Computed values

- tetragonal SRO (#140): r2SCAN site-resolved magnetic moment (Ru) 1.12 μ_B [lab value: SrRuO3 (Pnma): ordered moment 1.4 μB (for Ru, neutron powder diffraction)]
- KNpTeSe (#160): r2SCAN+rVV10 site-resolved magnetic moment (Np) 3.77 μ_B, site-resolved magnetic moment (Te) -0.05 μ_B, site-resolved magnetic moment (Se) -0.04 μ_B
- ZrNi6Ga6 (#71): r2SCAN site-resolved magnetic moment (Zr) 0.04 μ_B
- MnRh5Al4 (#123): r2SCAN site-resolved magnetic moment (Mn) 3.99 μ_B
- Fe6NiRh (#65): r2SCAN site-resolved magnetic moment (Ni) 1.10 μ_B, site-resolved magnetic moment (Rh) 0.99 μ_B
- Li3CeS3 (#148): r2SCAN site-resolved magnetic moment (Ce) 1.00 μ_B
- Pd12Pt6Sn (#148): r2SCAN site-resolved magnetic moment (Pt) 0.30 μ_B
- Ti6FeSb2 (#189): r2SCAN site-resolved magnetic moment (Fe) 1.50 μ_B
- CoRh4Ga5 (P4/mmm): r2SCAN site-resolved magnetic moment (Co) 1.12 μ_B
- ZrNi8Au3 (#160): r2SCAN site-resolved magnetic moment (Zr) -0.09 μ_B
- Ba2PdO4 (I4/mmm): r2SCAN site-resolved magnetic moment (Pd) 0.09 μ_B
- CsW2O6 (#141): r2SCAN+U site-resolved magnetic moment (W) 0.26 μ_B
- Mn2Pd8S (#123): r2SCAN site-resolved magnetic moment (Mn) 4.20 μ_B
- Ba3CoO4 (C2/c): r2SCAN+U site-resolved magnetic moment (Co) 2.32 μ_B
- SrEu(CN2)Br2 (#8): r2SCAN site-resolved magnetic moment (Eu) 6.80 μ_B
- Ba4PuNb3O12 (#229): r2SCAN site-resolved magnetic moment (Pu) 4.05 μ_B
- BaEuI2F2 (#99): r2SCAN+rVV10 site-resolved magnetic moment (Eu) 6.80 μ_B
- Ti3MnPd4 (P4/mmm): r2SCAN site-resolved magnetic moment (Mn) 3.33 μ_B
- FrWF6 (#15): r2SCAN+U site-resolved magnetic moment (W) 0.44 μ_B
- FePd8Cu2 (#12): r2SCAN site-resolved magnetic moment (Fe) 3.60 μ_B, site-resolved magnetic moment (Cu) 0.05 μ_B
- Fr2FeS2 (Ibam): r2SCAN+rVV10 site-resolved magnetic moment (Fe) 3.33 μ_B, site-resolved magnetic moment (S) 0.13 μ_B
- HgIrCl6 (#5): r2SCAN+rVV10 site-resolved magnetic moment (Ir) 0.46 μ_B
- Na2LiHgF6 (#1): r2SCAN site-resolved magnetic moment (Hg) 0.33 μ_B
- FeNiRh2 (#123): r2SCAN site-resolved magnetic moment (Fe) 3.31 μ_B, site-resolved magnetic moment (Ni) 0.84 μ_B, site-resolved magnetic moment (Rh) 0.75 μ_B
- ScCrCo2Sb2 (#31): r2SCAN site-resolved magnetic moment (Sc) 0.07 μ_B, site-resolved magnetic moment (Cr) 2.93 μ_B
- C16H16Np (#14): r2SCAN+rVV10 site-resolved magnetic moment (Np) 3.03 μ_B
- Ni5PtSe8 (#216): r2SCAN site-resolved magnetic moment (Pt) -0.09 μ_B
- Li2MnBr6 (#162): r2SCAN+U+rVV10 site-resolved magnetic moment (Mn) 3.56 μ_B, site-resolved magnetic moment (Br) -0.09 μ_B
- K5MnCl8 (#65): r2SCAN+U+rVV10 site-resolved magnetic moment (Mn) 3.80 μ_B
- V13Fe2 (P-1): r2SCAN site-resolved magnetic moment (Fe) -1.32 μ_B
- dimanganese phosphide (#62): r2SCAN site-resolved magnetic moment (P) -0.12 μ_B
- orthorhombic calcium ferrate(IV): r2SCAN+U site-resolved magnetic moment (Fe) 3.48 μ_B [lab value: ordered moment 3.5 μB (for Fe, the larger of two Fe moments, in a spiral model, at 15 K, by neutron diffraction, on a powder)]